DFT results

Calculations on monoclinic HgNa2SiS3Se (Cm) with DFT (PBEsol) yield a static dielectric constant of 11.2.
Calculations on monoclinic ZrO2 (C2/m) with r2SCAN meta-GGA yield a static dielectric constant of 15.9. When ZrO2 (phase not stated) is measured, the static permittivity is 25 (gate dielectric).
Calculations on cubic InLaF6 (Fm-3m) (+2% equibiaxial strain in (001)) with r2SCAN+D4 yield a static dielectric constant of 6.1.
Calculations on tetragonal ZrSc2MgN4 (I-42m) with DFT (PBEsol) yield a static dielectric constant of 12.2.
With DFT (PBEsol), we obtain for InVO4 (I41/a) (on the lattice of ScVO4) a static dielectric constant of 21.0.
Calculations on triclinic ScInLi2Se3S (P1) with DFT (PBEsol) yield a static dielectric constant of 8.6.
With DFT (PBEsol), we obtain for monoclinic Y2C3N6 (C2/m) a static dielectric constant of 11.2.
With r2SCAN meta-GGA, we obtain for CaGeO3 perovskite (Pnma) (-2.25% equibiaxial strain in (100), other strain components zero) a static dielectric constant of 14.8. In experiments on CaGeO3 (perovskite, Pnma), the static permittivity is 25 (approximate, decompressed high-pressure phase, infrared reflectivity).
With r2SCAN meta-GGA, we obtain for orthorhombic Lu2S2Te (Immm) a static dielectric constant of 13.9.
With DFT (PBEsol), we obtain for NiAs-type BaO a static dielectric constant of 26.3. Experiment gives BaO (cubic) a static permittivity of 34 (at 1 MHz).
With DFT (PBEsol), we obtain for rhombohedral AlSc2K3Sb3H3 (R3) (at the lattice parameters of Rb3Sc2AlSb3H3) a static dielectric constant of 12.2.
Calculations on Cu2ScAlSe4 (I-42m) (+1% biaxial strain in the (001) plane) with r2SCAN meta-GGA yield a static dielectric constant of 10.1.
Calculations on MgSiAsP (I212121) with DFT (PBEsol) (remark: doubtful) yield a static dielectric constant of 12.0.
With DFT (PBEsol), we obtain for defect chalcopyrite Al2CdSe4 (I-4) a static dielectric constant of 9.3.
Calculations on tetragonal GaNa3I4 (I4/mmm) with DFT (PBEsol) yield a static dielectric constant of 12.8.
Calculations on ZnCdCl4 (P2221) with DFT (PBEsol) yield a static dielectric constant of 5.9.
With r2SCAN meta-GGA, we obtain for Ba2GaNbO6 (Fm-3m) (-3% biaxial strain in the (111) plane) a static dielectric constant of 25.0.
With r2SCAN meta-GGA, we obtain for tetragonal ordered MgSe0.25Te0.75 (I-42m) (-1.6% equibiaxial strain in (001)) a static dielectric constant of 7.2.
With r2SCAN meta-GGA, we obtain for Ba2Ag5LaSe5S (Cm) (+1% biaxial strain in the (010) plane, other dimensions held) a static dielectric constant of 15.0.
With DFT (PBEsol), we obtain for MgZn2Se3 (Cm) a static dielectric constant of 9.2.
Calculations on trigonal B6Sb5P (P31m) with r2SCAN+D3(BJ) (remark: doubtful) yield a static dielectric constant of 11.0.
Calculations on rhombohedral AlGa2BP4 (R3m) (-2.25% equibiaxial strain in (11-20)) with r2SCAN meta-GGA (remark: doubtful) yield a static dielectric constant of 10.6.
With DFT-LDA, we obtain for cubic ZrBaO3 (Pm-3m) a static dielectric constant of 69.2. When ZrBaO3 (Pm-3m) is measured, the static permittivity is 40 (cubic perovskite, ceramic, 10 K, dielectric spectroscopy).
With DFT (PBEsol), we obtain for Li3NbS3Te (R3m) a static dielectric constant of 4.5.
Calculations on BeZn2CdS4 (P-42m) with r2SCAN meta-GGA yield a static dielectric constant of 8.7.
With r2SCAN meta-GGA, we obtain for KHS (P21/m) (-1.2% biaxial strain in the (001) plane) a static dielectric constant of 5.6.
With DFT (PBEsol), we obtain for trigonal Y2SSeH2 (P-3m1) a static dielectric constant of 15.0.
With r2SCAN meta-GGA, we obtain for rhombohedral ordered Sc0.5Ga0.5N (R3m) a static dielectric constant of 11.6.
With r2SCAN meta-GGA, we obtain for orthorhombic LiKO (Cmce) a static dielectric constant of 9.3.
Calculations on spinel Hf3N4 with DFT (PBEsol) (remark: doubtful) yield a static dielectric constant of 63.9. When Hf3N4 (amorphous) is measured, the static permittivity is 30 (film, grown by atomic layer deposition).
Calculations on trigonal GaIn2Na3O6 (P-31m) (+2% axial strain along [0001] at fixed cross-section) with DFT (PBEsol) yield a static dielectric constant of 13.6.
With r2SCAN meta-GGA, we obtain for rhombohedral TlCsO2 (R-3m) (-2.25% equibiaxial strain in (0001)) a static dielectric constant of 15.1.